DFT results

Crystal, Space group, Case, lab value, Functional, Theoretical smallest valence-to-conduction band gap at the same k-point [eV]
Ga2PAs, P3m1, on the lattice of In2PAs, "GaP0.5As0.5 (alloy, F-43m): smallest direct gap 2.04 eV (polycrystal, 1e+17 carriers per cm³, 300 K, electroreflectance)", HSE06+D3(BJ), 0.171
ordered Si1.5Ge1.5N4, Pm, -, -, PBEsol+D3(BJ), 3.328
TiAlO3, R32, -, -, SCAN, 0.339
CaMnO3 (calcium manganate), R-3, -, CaMnO3 (Pnma): band gap 1.55 eV (onset of optical conductivity), PBEsol+U, 2.424
SnPtS4, P-3m1, "(0001) biaxial strain, ε = +1%", -, GW (G₀W₀@PBE), 1.861
t-hafnia, -, -0.8% axial strain in the [100] direction, "unstrained HfO2 (monoclinic, P21/c): smallest direct gap 5.61 eV (powder, 300 K, diffuse reflectance)", DFT (PBEsol), 4.625
BaIn2Te4, -, two-dimensional structure, -, PBE0@PBE, 2.025
tetragonal BTO, P4mm, +0.5% axial strain in the [001] direction, "unstrained BaTiO3 (P4mm): smallest direct gap 3.05 eV (298 K, optical absorption)", hybrid DFT (HSE06), 3.831
SnSi4C5, P3m1, +1.5% biaxial strain in the (0001) plane, -, HSE06@PBE, 3.461
ordered Hf0.5Zr0.5O2, P-4m2, +1.6% axial strain in the [001] direction, -, HSE06@PBE, 6.381
PbHfSi3O9, P-6c2, -, -, DFT (r2SCAN), 4.242
Cs2PbSnCl6, P4/mmm, -, -, HSE06@PBE, 1.992
CHfSiO6, P1, -, -, HSE06@PBE, 6.795
Ca3SiTe, P3m1, with the lattice vectors of Ca3SiSe, -, HSE06+D3(BJ)-ATM, 1.351
Bi2Te3 (bismuth(III) telluride), -, two-dimensional structure, -, hybrid DFT (HSE06), 1.825
InGa3O6, Cm, -, "In0.5Ga1.5O3 (alloy, monoclinic beta-Ga2O3 type (dominant), C2/m): band gap 4.55 eV (film)", rSCAN, 2.493
ordered Cd0.5Zn0.5C2N2S2, I-4, +2.4% axial strain in the [001] direction, -, HSE06@PBE, 4.992
zinc-blende SiGe, F-43m, -, -, HSEsol, 2.539
Al5P2As3, Imm2, -, -, HSEsol, 2.057
Ca2H2ClBr, P4mm, "(001) biaxial strain, ε = -2%", -, GW (G₀W₀@PBE), 6.234
ordered Ge0.5Si0.5O2, I41md, "(001) biaxial strain, ε = +1%", -, DFT (r2SCAN), 3.690
CaF2 (calcium fluoride), Pmc21, -, CaF2 (Fm-3m): smallest direct gap 12.1 eV (far-UV reflectance), HSE06@PBE, 8.976
ordered Cd0.5Zn0.5Te, P3m1, -, -, DFT (r2SCAN), 1.357
B4 magnesium selenide, -, -, "MgSe (zincblende, F-43m): band gap 4.0 eV", DFT (PBE), 2.548
ordered WSe1.5Te0.5, -, "two-dimensional structure, +1.5% in-plane uniaxial strain perpendicular to the shortest lattice vector", -, DFT (PBEsol), 1.452
GaAl2N3, Cm, "Cm ordering, 44% unlike pairs", "GaAl2N3 (alloy, P63mc): band gap 4.87 eV (film, optical transmittance and reflectance)", PBE0@PBE, 5.121
SrTiO3 (STO), P4mm, -, "SrTiO3 (perovskite, Pm-3m): smallest direct gap 3.75 eV (ellipsometry)", DFT (PBE), 2.349
ordered CdS0.5Se0.5, P3m1, -, -, LAK, 1.382
NaNO2, Imm2, -, optical gap 3.14 eV (293 K), GW (G₀W₀@PBE), 6.739
ordered LiTa0.5Nb0.5O3, R-3, -, -, PBE0@PBE, 5.591
HfGeSi4N8, R3m, "-3% biaxial strain in the (10-10) plane, other dimensions held", -, DFT (LDA), 1.364
MgZnSiO4, Imma, -1.2% axial strain in the [010] direction, -, DFT (r2SCAN), 4.041